DFT results

Formula	Symmetry	Case	measured	Functional	Remark	Result
Ni3Ga2VO8	R-3m	-	-	DFT-r2SCAN	-	net spin moment 0.50 μB/atom
Si2GeO6	C222	+2% uniaxial strain along [100]	-	PET-OMat-S (machine-learned potential)	-	average volume per atom 15.0 A^3/atom
NbW2MoS8	P3m1	+0.8% biaxial strain in the (0001) plane	-	PBE+D3(BJ)	-	total energy per atom referenced to zero strain 1.815 meV per atom; mean in-plane stress (negative in compression) 2.206 GPa
trigonal ordered W₀.₅Mo₀.₅SSe	P3m1	under biaxial strain of +1% in the (0001) plane	W0.5Mo0.5SSe (alloy, P63/mmc): optical gap = 1.74 eV (nanostructure, UV-Vis absorbance)	HSE06@PBE	-	calculated smallest direct gap 1.549 eV
tetragonal TaNiGe₂	I4/mmm	-	-	SCAN	-	calculated electronic band gap 0.00 eV
tetragonal CdSiSb₂	P4/mmm	-	-	DFT-PBEsol	without LO-TO splitting	highest-frequency Γ mode without LO–TO splitting 138 1/cm
hexagonal Rb₄FeBi₂	P6₃/mmc	-	-	DFT-PBE	-	net spin moment 0.47 μB/atom
tetragonal Pb₂TiSnO₆	P4mm	-	-	MACE-MPA-0+D3(BJ) (machine-learned potential)	-	wavenumber of the lowest-lying optical phonon at the Brillouin zone centre (negative if imaginary) -94.65 1/cm
ScAlO3 perovskite	Pnma	-3% uniaxial strain along [001]	-	DFT-PBEsol	doubtful: the differences between the cells may be largely numerical noise or rounding	direction-averaged hole mass mh (harmonic mean) 1.132 m0
LuTaO4	P-4m2	-	-	PBE0@PBE	-	calculated smallest direct gap 5.917 eV
hexagonal Co₆ZrVGe₅	P6̄m2	-	-	PET-OMat-S (machine-learned potential)	-	formation energy -0.30 eV per atom
Co2ZrSi2	I4/mmm	-2.25% uniaxial strain along [110]	-	SevenNet-0 (machine-learned potential)	-	wavenumber of the lowest-lying optical phonon at the Brillouin zone centre (negative if imaginary) 130.2 1/cm
tetragonal SrAl₂SnO₆	P4/mmm	-	-	r2SCAN+rVV10	doubtful	density of electronic states g(E) within roughly 0.2 eV on either side of the Fermi level 0.123 states/eV per atom
Na2PbSn	P63/mmc	-	-	PET-OMat-S (machine-learned potential)	-	shear modulus (VRH average) 3.89 GPa; E_VRH 11.04 GPa; stiffness matrix element C11 37.00 GPa; stiffness matrix element C12 35.22 GPa; stiffness matrix element C13 9.45 GPa; stiffness matrix element C33 33.89 GPa
orthorhombic MgGe₂O₄	Imma	-	-	RPBE	-	calculated smallest direct gap 2.296 eV
TiNbS4	R-3m	-	-	DFT-PBEsol	-	formation energy -0.91 eV per atom
GaAs	-	-	Poisson's ratio = 0.29 (sphalerite), Knoop hardness = 750 kgf/mm² (300 K), longitudinal speed of sound = 5.24 km/s, transverse speed of sound = 3.35 km/s (single crystal, 300 K, piezoelectrically active shear mode), Debye temperature = 344 K (cubic)	DFT (LDA)	-	ν (Hill average) 0.241; Vickers hardness (empirical model) 6.936 GPa; polycrystalline P-wave velocity 4.991 km s⁻¹; aggregate shear-wave velocity VS 2.914 km s⁻¹; Debye temperature from elastic constants 342.4 K
orthorhombic SiC	Imm2	-4.5% (001) biaxial strain, out-of-plane dimension fixed	-	DFT-PBEsol	-	total energy per atom referenced to zero strain 68.98 meV per atom; mean in-plane stress (negative in compression) -23.81 GPa
monoclinic ordered Al₀.₅Ga₁.₅O₃	Cm	uniaxial strain ε = +1% along [001]	-	DFT-PBE	-	direction-averaged hole mass mh (harmonic mean) 3.572 m0; total energy per atom referenced to zero strain 0.692 meV per atom; stress along the uniaxial loading direction (positive for tension) 2.255 GPa
Li4GeSiSe6	Cm	-	-	DFT-PBE	-	formation energy -0.84 eV per atom
Ni3Sn4	C2/m	+1.5% biaxial strain in the (001) plane, other dimensions held	-	SevenNet-0 (machine-learned potential)	-	total energy per atom referenced to zero strain 5.005 meV per atom; mean in-plane stress (negative in compression) 2.837 GPa
HfZrO4	P-4m2	+1.12% shear strain between [110] and [001]	-	GW (G0W0@PBEsol)	-	calculated smallest direct gap 6.051 eV
bcc Bi	-	-	-	DFT-PBEsol	-	density of electronic states g(E) within roughly 0.4 eV on either side of the Fermi level 0.645 states/eV per atom
hexagonal ordered W₀.₂₅Mo₀.₇₅Te₂	P6̄m2	-	-	vdW-DF-cx	doubtful: it includes the strain energy of another functional's geometry	formation energy -0.21 eV per atom
hexagonal ordered Ta₀.₅Nb₀.₅C	P6̄	P = 5 GPa	-	DFT-r2SCAN	-	density of electronic states g(E) within roughly 0.4 eV on either side of the Fermi level 0.459 states/eV per atom
hexagonal ordered InGa₀.₅Al₀.₅O₃	P6̄m2	-	-	DFT (LDA)	-	direction-averaged hole mass mh (harmonic mean) 1.808 m0
wurtzite InSb	-	-	InSb (F-43m): volume = 33.85 Å³/atom (diffraction)	PBEsol+D3(BJ)	-	average volume per atom 33.2 A^3/atom
TiMo3S6Se2	-	sheet, +3% biaxial strain in its plane	-	MS2	doubtful: the gap is so narrow that the bands may be crossed or inverted	calculated smallest direct gap 0.189 eV
rhombohedral CaGa₂SnO₆	R3̄	P = 3 GPa	-	DFT-PBEsol	-	average volume per atom 12.6 A^3/atom
tetragonal AgAu₂N	P4/mmm	under biaxial strain of -0.5% in the (001) plane	-	DFT-PBE	-	mean in-plane stress (negative in compression) -1.235 GPa
V4AgAl11	P4mm	-	-	DFT-PBE	-	average volume per atom 15.0 A^3/atom
cubic SrIrO₃	Pm3̄m	lattice fixed to that of SrCoO₃	-	DFT-r2SCAN	-	density of electronic states g(E) within roughly 0.2 eV on either side of the Fermi level 0.532 states/eV per atom